DFT results

crystal & symmetry & case & method & remark & result & lab value \\
\hline
Ga3Al3N2As4 & P3m1 & on the lattice of In3Al3N2As4 & PBEsol & - & lowest q = 0 optical phonon frequency ν$_{opt}$ (minus sign if imaginary) 27.70 cm^-1 & - \\
GeLa$_2$Rh$_3$ & R$\bar{3}$m, rhombohedral & -1.5% equibiaxial strain in (0001) & r²SCAN & - & unit-cell edge length a 5.643 Å; length of lattice vector c 12.16 Å; crystal density 9.790 g/cc; mean distance to the closest neighbouring atom 2.721 Å; minimum first-shell coordination distance d$_{min}$ of La 2.961 Å; longest La–neighbour distance in the first coordination sphere 3.378 Å & - \\
ordered Mg$_{0.4}$Zn$_{0.6}$O & R3m, rhombohedral & - & LDA & - & electron effective mass 0.22 m₀ & - \\
As$_3$In$_2$Na$_6$P & Cm, monoclinic & - & r²SCAN & - & crystal density 3.364 g/cc; mean distance to the closest neighbouring atom 2.786 Å; unit-cell edge length a 15.62 Å; b-axis lattice constant 6.554 Å; length of lattice vector c 6.641 Å; cell angle beta (conventional cell) 115.1 deg & - \\
scandium oxysulfide & P$\bar{3}$m1, trigonal & - & PBEsol & - & computed band gap E$_g$ 1.94 eV & - \\
Bi$_2$Ge$_2$S$_5$ & P$\bar{3}$m1, trigonal & - & r2SCAN+rVV10 & - & heat of formation -0.36 eV atom⁻¹ & - \\
BaGe$_2$In$_4$Si & P4/mmm, tetragonal & at the lattice parameters of BaMg$_4$Ge$_2$Si & PBEsol & - & mean distance to the closest neighbouring atom 2.775 Å; average distance from the In site to its 4 nearest neighbors 2.769 Å & - \\
AgLi$_2$PS$_2$Se$_2$ & Fmm2, orthorhombic & - & r²SCAN & - & heat of formation -0.74 eV atom⁻¹ & - \\
Al$_2$In$_3$P$_4$Sb & R3m, rhombohedral & at the lattice parameters of In$_3$Ga$_2$P$_4$Sb & SCAN+rVV10 & - & D(E) averaged from about 0.2 eV below to about 0.2 eV above E$_F$ 0.053 states/eV per atom & - \\
Ag$_2$S$_2$SiTe$_2$Zn & C2, monoclinic & - & B3LYP & - & lowest q = 0 optical phonon frequency ν$_{opt}$ (minus sign if imaginary) 39.63 cm^-1 & - \\
cubic Ca2Sn & Fm-3m & +2% uniaxial strain along [001], other dimensions held & HSE06 & - & computed smallest valence-to-conduction band gap at the same k-point 1.173 eV & unstrained Ca2Sn (PbCl2 type, Pnma): band gap 0.9 eV \\
Ag4Br3I & I-42m & - & PBEsol & - & V/N 30.0 Å³/atom & - \\
AuIrS2 & R-3m & - & PBEsol & - & lowest q = 0 optical phonon frequency ν$_{opt}$ (minus sign if imaginary) 78.48 cm^-1 & - \\
Au$_3$Zr$_2$ & P4/nmm, tetragonal & - & r2SCAN+SOC & - & heat of formation -0.66 eV atom⁻¹ & - \\
AuPdSi$_2$Sr & F222, orthorhombic & - & r2SCAN+SOC & - & D(E) averaged from about 0.4 eV below to about 0.4 eV above E$_F$ 0.416 states/eV per atom & - \\
H$_2$HfSe & R$\bar{3}$m, rhombohedral & -1% equibiaxial strain in (0001) & HSE06+D3 & - & strain along the (0001) plane normal 0.282 % & - \\
Cu$_4$Sn & I4/m, tetragonal & - & PBEsol & without LO-TO splitting & highest Γ-point phonon frequency 203 cm^-1 & - \\
F$_4$InMgRb & I4mm, tetragonal & - & rev-vdW-DF2 & - & hole eff. mass (directional harmonic avg.) 1.086 m₀ & - \\
Ag$_2$Cl$_4$Zn & I$\bar{4}$2m, tetragonal & - & HISS+SOC & - & elastic constant C$_{13}$ 13.15 GPa; elastic constant C$_{33}$ 17.30 GPa; elastic constant C$_{44}$ 5.51 GPa; isotropic Poisson ratio (VRH) 0.384; speed of sound (longitudinal, polycrystalline) 2.301 km/s; S-wave velocity of the polycrystalline material 0.999 km/s & - \\
LaLu2In3 & P4/mmm & - & HSE06 & - & V/N 27.0 Å³/atom & - \\
Rh2Ni2AsP & P4mm & - & PET-OMat-S (machine-learned potential) & - & elastic constant C$_{44}$ 70.79 GPa; isotropic Poisson ratio (VRH) 0.341; speed of sound (longitudinal, polycrystalline) 5.729 km/s; S-wave velocity of the polycrystalline material 2.816 km/s; Debye temperature from elastic wave velocities 403.1 K & - \\
B8 barium oxide & - & +1% equibiaxial strain in (10$\bar{1}$0) & rigid-ion Morse (force field) & - & V/N 21.1 Å³/atom & - \\
AlCaOY$_2$ & P4/mmm, tetragonal & - & SevenNet-0 (machine-learned potential) & - & heat of formation -1.40 eV atom⁻¹ & - \\
Al$_5$As$_3$GaN$_3$ & P3m1, trigonal & - & r²SCAN & - & D(E) averaged from about 0.4 eV below to about 0.4 eV above E$_F$ 0.062 states/eV per atom & - \\
9R copper & - & - & MEAM (force field) & - & V/N 11.8 Å³/atom & Cu (Fm-3m): volume 11.81 Å³/atom (diffraction) \\
ilmenite-type zinc metastannate & R$\bar{3}$, rhombohedral & +3% equibiaxial strain in (0001) & PBEsol & - & lowest q = 0 optical phonon frequency ν$_{opt}$ (minus sign if imaginary) 100.3 cm^-1 & - \\
CaBi2SnO6 & R3 & +0.5% uniaxial strain along [11-20] & PBEsol & without LO-TO splitting & highest Γ-point phonon frequency 593 cm^-1 & - \\
B$_4$HfSc & Immm, orthorhombic & - & r2SCAN+SOC & - & D(E) averaged from about 0.2 eV below to about 0.2 eV above E$_F$ 0.184 states/eV per atom & - \\
Pb5SeTe4 & C2/m & +3% biaxial strain in the (010) plane, other dimensions held & LDA & - & computed band gap E$_g$ 0.53 eV & - \\
C$_4$SiTi$_2$V & P3m1, trigonal & uniaxial strain ε = -1.5% along [11$\bar{2}$0] & r²SCAN & - & D(E) averaged from about 0.2 eV below to about 0.2 eV above E$_F$ 0.319 states/eV per atom; total energy per atom referenced to zero strain 2.088 meV per atom; longitudinal stress in uniaxial tension (+) or compression (−) -3.812 GPa & - \\
Nb4Mo3Ir & Pmmm & - & PBEsol & - & incompressibility 244 GPa & - \\
Mn$_2$ScSi$_2$ & I4/mmm, tetragonal & - & HSE06 & - & D(E) averaged from about 0.2 eV below to about 0.2 eV above E$_F$ 0.242 states/eV per atom; spin polarization near E$_F$ -23.73 %; highest spin moment of any atom 3.885 μ_B & - \\